formula & space group & system & method & remark & result & measured \\
\hline
SrSi₂ & #186 & - & optB88-vdW & - & formation energy per atom -0.39 eV atom⁻¹ & SrSi2 (I41/amd): formation enthalpy = -120.9 kJ/mol, or -0.4177 eV/atom (298 K, Knudsen effusion mass spectrometry and weight loss) \\
Hg₂ZnSeTe₂ & #44 & - & r2SCAN meta-GGA & without LO-TO splitting & highest optical phonon frequency at Γ 177 1/cm & - \\
La₃RhAl₃Sn₂ & #189 & - & DFT (PBEsol) & - & min. optical phonon freq. at Γ (imag. as negative) 81.63 1/cm; basal-plane resistivity due to electron-phonon scattering at 300 K 52.89 μΩ cm; ρc (phonon-limited, 300 K) 42.12 μΩ cm; electron-phonon coupling constant λ 0.257; electronic mean free path ℓ at 300 K 6.967 nm & - \\
CaPbTi₂O₆ & #25 & - & r2SCAN meta-GGA & - & formation energy per atom -3.01 eV atom⁻¹ & - \\
Al₃InN₂PAs & #25 & - & HSE06 hybrid DFT & - & cell volume per atom 16.4 A^3/atom & - \\
VPdAl₂ & #123 & - & WC & - & density of states within about 0.2 eV of the Fermi energy 0.691 states/eV per atom; average Fermi velocity 3.233 10⁵ m/s & - \\
CdAs2 & I4122 & -1.6% uniaxial strain along [110] & DFT (PBEsol) & - & E_strained − E_unstrained 1.378 meV per atom; longitudinal stress in uniaxial tension (+) or compression (−) -0.999 GPa & - \\
Ca₂La₂Ru & #123 & - & r²SCAN+SOC & - & cell volume per atom 35.7 A^3/atom & - \\